Computed values

r²SCAN+D3(BJ) gives trigonal YBr (P-3m1) a cell length a of 3.761 angstrom, a cell length c of 9.986 angstrom, a calculated density of 4.583 g/cm³, a mean NN distance of 2.908 angstrom and a mean interlayer d-spacing of 9.986 angstrom. PBEsol gives a film with its surfaces parallel to the (11-20) planes of ZrWC2 (around 9 Å in thickness, indices relative to the ordered structure's axes) a cell length a of 5.364 angstrom, a lattice constant b of 5.391 angstrom, a mean NN distance of 2.133 angstrom and a distance between the outermost atomic planes of 7.960 angstrom. PBEsol predicts that monoclinic Au2Cu3 (C2/m) has a cell length a of 9.041 angstrom, a lattice constant b of 2.787 angstrom, a cell length c of 6.660 angstrom, a calculated density of 13.94 g/cm³, a mean NN distance of 2.600 angstrom and a ∠(a, c) of the conventional cell of 123.9 deg. PBEsol gives zirconium substituting for niobium in tetragonal NbRuAl2 (I-4m2) (with 20% zirconium) a cell length a of 3.994 angstrom, a cell length c of 7.591 angstrom, an average distance from the dopant site to its 12 nearest neighbors of 2.813 angstrom and an atomic volume change ΔΩ/Ω_0 of 1.252 %. PBE predicts that gallium substituting for zinc in cubic Mg3ZnO4 (Pm-3m) (substitution level 1/4) has a cell length a of 4.296 angstrom, an average distance from the dopant site to its 6 nearest neighbors of 2.078 angstrom and an atomic volume change ΔΩ/Ω_0 of 1.692 %. PBEsol gives zirconium substituting for titanium in cubic TiCo (Pm-3m) (substitution level 1/16) a cell length a of 2.949 angstrom, an average distance from the dopant site to its 8 nearest neighbors of 2.633 angstrom and an atomic volume change ΔΩ/Ω_0 of 1.427 %. PBEsol predicts that Sc substituting for Al (site 2 of 6) in GaAl3N4 (Pm) (1 in 12) has a cell length a of 5.061 angstrom, a lattice constant b of 3.156 angstrom, a cell length c of 10.93 angstrom, an average distance from the dopant site to its 4 nearest neighbors of 2.042 angstrom and an atomic volume change ΔΩ/Ω_0 of 2.043 %. PBE predicts that monoclinic Si8C7Ge (Pm) has a cell length a of 7.659 angstrom, a lattice constant b of 3.149 angstrom, a cell length c of 7.668 angstrom and a ∠(a, c) of the conventional cell of 92.91 deg. PBEsol predicts that triclinic GeSi9 (P1) has a cell length a of 3.864 angstrom, a lattice constant b of 3.864 angstrom and a cell length c of 15.91 angstrom. PBE predicts that rhombohedral Si2GeSn (R3m) has a cell length a of 4.112 angstrom and a cell length c of 20.34 angstrom. PBE predicts that molybdenum substituting for hafnium (site 5 of 5) in orthorhombic Hf7TiC4N4 (Pmm2) (substitution level 1/14) has a cell length a of 3.227 angstrom, a lattice constant b of 9.044 angstrom, a cell length c of 6.452 angstrom, an average distance from the dopant site to its 6 nearest neighbors of 2.282 angstrom and an atomic volume change ΔΩ/Ω_0 of -1.000 %. PBE+D3(BJ) gives MoSeTe (Pm) a cell length a of 5.847 angstrom, a lattice constant b of 3.382 angstrom, a cell length c of 6.936 angstrom, a calculated density of 7.561 g/cm³, a mean NN distance of 2.589 angstrom and a ∠(a, c) of the conventional cell of 104.4 deg. PBEsol gives nitrogen substituting for arsenic in trigonal InAs (P3m1) (substitution level 1/18) a cell length a of 4.252 angstrom, a cell length c of 6.989 angstrom, an average distance from the dopant site to its 4 nearest neighbors of 2.241 angstrom and an atomic volume change ΔΩ/Ω_0 of -3.230 %. PBE gives hafnium substituting for molybdenum in hexagonal Ti2Mo2C3Si (P63/mmc) (with 25% hafnium) a cell length a of 3.101 angstrom, a cell length c of 22.94 angstrom, an average distance from the dopant site to its 6 nearest neighbors of 2.278 angstrom and an atomic volume change ΔΩ/Ω_0 of 2.267 %. PBE gives orthorhombic CoNiGe2 (Pmn21) a cell length a of 3.402 angstrom, a lattice constant b of 5.321 angstrom, a cell length c of 5.954 angstrom, a calculated density of 8.101 g/cm³, a mean NN distance of 2.342 angstrom and a closest atom–atom distance of 2.331 angstrom. PBE gives tetragonal TiTaC2 (P4/mmm) a cell length a of 3.123 angstrom and a cell length c of 4.400 angstrom. PBEsol predicts that orthorhombic SrPd2AsP (Fmm2) has a cell length a of 6.034 angstrom, a lattice constant b of 6.051 angstrom, a cell length c of 10.01 angstrom, a calculated density of 7.384 g/cm³, a mean NN distance of 2.585 angstrom and an average distance between As and its 5 nearest neighbours of 2.535 angstrom. PBE predicts that arsenic substituting for silicon in MnP-type IrSi (substitution level 1/16) has a cell length a of 5.551 angstrom, a lattice constant b of 3.370 angstrom, a cell length c of 6.245 angstrom, an average distance from the dopant site to its 8 nearest neighbors of 2.626 angstrom and an atomic volume change ΔΩ/Ω_0 of 1.336 %. PBE predicts that calcium substituting for lanthanum in rock salt LaAs (with 12.5% calcium) has a cell length a of 6.179 angstrom, an average distance from the dopant site to its 6 nearest neighbors of 3.095 angstrom and an atomic volume change ΔΩ/Ω_0 of -0.735 %. PBE+D3(BJ) predicts that monoclinic TiSn2SSe5 (Cm) has a cell length a of 13.30 angstrom, a lattice constant b of 3.696 angstrom and a cell length c of 8.861 angstrom. PBE predicts that orthorhombic In2AlN3 (Cmc21) has a cell length a of 3.405 angstrom, a lattice constant b of 17.92 angstrom, a cell length c of 5.516 angstrom, a calculated density of 5.893 g/cm³, a mean NN distance of 2.039 angstrom and an average distance between Al and its 4 nearest neighbours of 1.943 angstrom. In the lab, CoAl (Pm-3m) shows a = 2.854 Å (β) and a density of 6.1 g/cm³. PBEsol predicts that B2 CoAl has a cell length a of 2.823 angstrom, a calculated density of 6.345 g/cm³, a mean NN distance of 2.444 angstrom and a closest atom–atom distance of 2.444 angstrom. PBE gives Li substituting for Be in alpha-quartz BeF2 (P3121) (5.56% Li) a cell length a of 4.881 angstrom, a cell length c of 5.333 angstrom, an average distance from the dopant site to its 4 nearest neighbors of 1.814 angstrom and an atomic volume change ΔΩ/Ω_0 of 2.620 %. PBEsol predicts that Ni substituting for Co in HfCo2 (Fd-3m) (1 in 16) has a cell length a of 6.781 angstrom, an average distance from the dopant site to its 6 nearest neighbors of 2.407 angstrom and an atomic volume change ΔΩ/Ω_0 of 0.507 %. PBE predicts that cadmium substituting for aluminum in rhombohedral InGa2AlO6 (R3) (substitution level 1/4) has a cell length a of 5.192 angstrom, a cell length c of 13.90 angstrom, an average distance from the dopant site to its 6 nearest neighbors of 2.226 angstrom and an atomic volume change ΔΩ/Ω_0 of 2.939 %. r²SCAN predicts that monoclinic Ga6P3Sb2As (C2) has a cell length a of 12.79 angstrom, a lattice constant b of 5.701 angstrom, a cell length c of 8.094 angstrom, a calculated density of 4.924 g/cm³, a mean NN distance of 2.437 angstrom and a ∠(a, c) of the conventional cell of 108.6 deg. PBE predicts that monoclinic Ga4AlAs3Sb2 (Cm) has a cell length a of 13.91 angstrom, a lattice constant b of 4.199 angstrom, a cell length c of 10.27 angstrom, a calculated density of 4.927 g/cm³, a mean NN distance of 2.526 angstrom and a ∠(a, c) of the conventional cell of 119.6 deg. r²SCAN gives orthorhombic Pb3HgSeTe3 (Amm2) a cell length a of 4.575 angstrom, a lattice constant b of 12.25 angstrom and a cell length c of 9.638 angstrom. In experiments on CsMnSb (P4/nmm), a = 4.762 Å (powder, 10 K, neutron diffraction). PBEsol predicts that tetragonal CsMnSb (P4/nmm) has a cell length a of 4.576 angstrom and a cell length c of 9.099 angstrom. PBEsol gives orthorhombic RuAuGe2 (Pmn21) a cell length a of 3.667 angstrom, a lattice constant b of 5.609 angstrom, a cell length c of 6.294 angstrom, a calculated density of 11.37 g/cm³, a mean NN distance of 2.478 angstrom and a closest atom–atom distance of 2.466 angstrom. PBE predicts that a free-standing 2D crystal of Ga2SeS has a cell length a of 3.731 angstrom, a lattice constant b of 6.462 angstrom, a mean NN distance of 2.437 angstrom, a distance between the outermost atomic planes of 4.751 angstrom and an average distance between Ga and its 4 nearest neighbours of 2.447 angstrom. PBEsol gives zirconium substituting for scandium in orthorhombic ScTaB4 (Pmmm) (substitution level 1/4) a cell length a of 3.092 angstrom, a lattice constant b of 3.367 angstrom, a cell length c of 5.368 angstrom, an average distance from the dopant site to its 12 nearest neighbors of 2.472 angstrom and an atomic volume change ΔΩ/Ω_0 of 0.731 %.